We ran SCAN on L12 MgAl3 and found that its N(E) within ~0.2 eV of E_F is 0.320 states/eV per atom. We ran LDA (VWN) on SrPdSb (P6_3/mmc, no. 194) and found that its N(E) within ~0.2 eV of E_F is 0.814 states/eV per atom. We ran r²SCAN on Heusler NbCo2Al (Fm-3m) (+4.5% shear strain between [001] and [110]) and found that its N(E) within ~0.2 eV of E_F is 0.215 states/eV per atom, its Fermi velocity averaged over the Fermi surface is 4.466 10⁵ m/s, its spin polarization near E_F is 99.93 %, its highest spin moment of any atom is 1.190 μ_B, its strain-induced change in total energy is 11.14 meV atom⁻¹ and its σ_shear is 6.072 GPa. Experimentally, unstrained NbCo2Al (Fm-3m) has an ordered moment of 0.67 μB (for Co). We ran HSE06 on LuZnGa3 (I4mm, no. 107) (lattice parameters set to LaZnGa3 values) and found that its N(E) within ~0.2 eV of E_F is 0.236 states/eV per atom. We ran r2SCAN+rVV10 on ZrPt2Se6 (P-3m1, no. 164) (at 8 GPa) and found that its N(E) within ~0.2 eV of E_F is 0.143 states/eV per atom. We ran AM05 on HfMo2C3 (P-3m1, no. 164) and found that its N(E) within ~0.2 eV of E_F is 0.506 states/eV per atom. We ran OFR2 on Hf2Zr2CN3 (Pmmm, no. 47) and found that its N(E) within ~0.2 eV of E_F is 0.305 states/eV per atom. We ran PBEsol+SOC on CrAu8 (I4/mmm, no. 139) and found that its N(E) within ~0.2 eV of E_F is 0.382 states/eV per atom, its highest spin moment of any atom is 3.597 μ_B and its magnitude of the largest atomic orbital magnetic moment is 0.027 μ_B. When Ti2Ni3 (C2/m, no. 12) (lattice parameters set to Ti2Pt3 values) is calculated with LDA, the N(E) within ~0.2 eV of E_F is 1.158 states/eV per atom. We ran HSE06 on iridium monoboride (Pnma, no. 62) and found that its N(E) within ~0.2 eV of E_F is 0.074 states/eV per atom. When TaRhPt (P6_3/mmc, no. 194) is calculated with PBEsol, the N(E) within ~0.2 eV of E_F is 0.625 states/eV per atom, the arithmetic mean of the Voigt and Reuss shear moduli is 70.28 GPa, the E_VRH is 194.1 GPa, the single-crystal elastic constant C11 is 418.9 GPa, the single-crystal elastic constant C12 is 294.3 GPa and the single-crystal elastic constant C13 is 133.0 GPa. We ran HSE06 on PtRuNi2Si2 (P4mm, no. 99) and found that its N(E) within ~0.2 eV of E_F is 0.276 states/eV per atom, its arithmetic mean of the Voigt and Reuss shear moduli is 69.44 GPa, its E_VRH is 190.4 GPa, its single-crystal elastic constant C11 is 277.1 GPa, its single-crystal elastic constant C12 is 240.8 GPa and its single-crystal elastic constant C13 is 200.5 GPa.